DFT results

In2AlGaN4 (#8), ε_biax = +1% in the (100) plane, all other strains zero by GGA-PBEsol -> calculated smallest direct gap 0.724 eV
SnCd3Hf4O12 (#204) by GGA-PBEsol -> formation energy per atom -2.61 eV/atom
PbSi4C5 (#82) by GGA-PBEsol -> lowest optical phonon frequency at Γ (imaginary shown as negative) 183.9 cm⁻¹, ⟨ε_∞⟩ 8.634, mean long-wavelength refractive index 2.938, refractive index difference n_e − n_o 0.020
In3GaTe2Se2 (#22), (100) in-plane biaxial strain of +1.5% by PET-OMat-S (machine-learned potential) -> volume 31.3 Å^3/atom
SrPb2Zr3O9 (#38), fixed CaPb2Zr3O9 cell by HSE06@PBE -> calculated smallest direct gap 4.522 eV
TlNiSb2 (P-4m2) by vdW-DF-cx (remark: without LO-TO splitting) -> maximum zone-center phonon frequency (no LO-TO splitting) 270 cm⁻¹
Bi2RuFeO6 (Cm) by RPBE -> net magnetization 0.58 μB per atom
CuSn3O4 (#99) by rev-vdW-DF2 -> density of states within about 0.2 eV of the Fermi energy 0.215 states/eV per atom
La2YAl3O9 (#164), +1.6% [11-20] uniaxial strain, lateral dimensions fixed by GGA-PBE -> CBM effective mass 0.55 m0
TiSe2, ultrathin sheet by GGA-PBE -> density of states within about 0.2 eV of the Fermi energy 0.274 states/eV per atom, mean in-plane stiffness (2D Young's modulus) 58.27 N/m
TiZrO4 (#65) by MACE-MPA-0+D3(BJ) (machine-learned potential) -> volume 11.8 Å^3/atom
CaMn2S3 (#164) by PBE+D2 -> density of states within about 0.2 eV of the Fermi energy 0.304 states/eV per atom, spin polarisation in the vicinity of the Fermi level 37.01 %, largest on-site spin moment 4.216 μB
Si2GeO6 (#5), (010) in-plane biaxial strain of +1.6% by rigid-ion Morse (force field) -> volume 14.2 Å^3/atom
Li2InFeO4 (#119), under +3.6% shear between [100] and [001] by DFT-LDA -> net magnetization 0.33 μB per atom
hcp Ag (#194), (0001) in-plane biaxial strain of +1.5% by GGA-PBEsol (remark: without LO-TO splitting) -> maximum zone-center phonon frequency (no LO-TO splitting) 178 cm⁻¹
MoRu (#187), ε_biax = -3.6% in the (0001) plane, all other strains zero by GGA-PBE -> density of states within about 0.2 eV of the Fermi energy 0.796 states/eV per atom, Fermi velocity averaged over the Fermi surface 5.833 10⁵ m/s, energy difference ΔE with respect to the unstrained lattice 89.18 meV atom⁻¹, direction-averaged in-plane stress σ_ip (positive for tension) -29.48 GPa
BaCaHf2O6 (#123) by r²SCAN (remark: doubtful: it includes the strain energy of another functional's geometry) -> formation energy per atom -3.66 eV/atom
KLiSe (#129) by r2SCAN+D3(BJ) (remark: without LO-TO splitting) -> maximum zone-center phonon frequency (no LO-TO splitting) 382 cm⁻¹
CaSr4 (#166) by r²SCAN -> formation energy per atom 0.02 eV/atom
Zn2Sn3O8 (C2/m), at 4.5 GPa by GGA-PBEsol -> a 9.648 Å, lattice constant b 6.095 Å, unit-cell parameter c 5.384 Å, density 6.542 g/cm^3, mean distance to the closest neighbouring atom 2.011 Å, minimum first-shell distance around Sn 2.024 Å
NiZn5O6 (P3m1), +2% biaxial strain in the (0001) plane by CHGNet 0.3.0 (machine-learned potential) -> volume 12.6 Å^3/atom
SrCu4CTe (R3m) by PET-MAD-S 1.6 (machine-learned potential) -> formation energy per atom 0.11 eV/atom
In2PAs (#160) by GFN1-xTB (tight binding) -> volume 27.2 Å^3/atom
BaSrTi2O6 (Pm) by revTPSS (remark: doubtful) -> m_h* (harmonic average over directions) 1.196 m0
ZrSiC2 (#160), (0001) in-plane biaxial strain of +1.2% by HSE06@PBE -> calculated band gap E_g 1.85 eV
InPO4 (#65) by mBJ -> m_h* (harmonic average over directions) 1.888 m0
SMoO6 (#90) by DFT-LDA (remark: without LO-TO splitting) -> maximum zone-center phonon frequency (no LO-TO splitting) 1287 cm⁻¹
Mn2Ir3Cu3 (#115), at 15 GPa by GGA-PBEsol -> a 3.633 Å, unit-cell parameter c 7.273 Å, density 15.18 g/cm^3, mean distance to the closest neighbouring atom 2.537 Å, average of the 12 shortest interatomic distances from the Mn site 2.570 Å
Cs2Cu2TiSe4 (#132), (001) in-plane biaxial strain of -3% by GGA-PBEsol -> volume 25.5 Å^3/atom [experiment: unstrained Cs2Cu2TiSe4 (P42/mcm): volume 27.08 Å³/atom (153 K, diffraction)]
SbBr4 (#74), fixed SbI4 cell by vdW-DF -> density of states within about 0.4 eV of the Fermi energy 1.031 states/eV per atom
rhombohedral WS2 by DFT-LDA -> Hill-averaged shear modulus G_H 50.24 GPa, E_Hill 121.0 GPa, C11 268.8 GPa, C12 62.35 GPa, C13 18.06 GPa [experiment: WS2 (P63/mmc): Young's modulus 302.4 GPa (monolayer)]
Sb2Ga3N3As2 (R3m) by PET-MAD-S 1.6 (machine-learned potential) (remark: doubtful: it includes the strain energy of another functional's geometry) -> formation energy per atom -0.13 eV/atom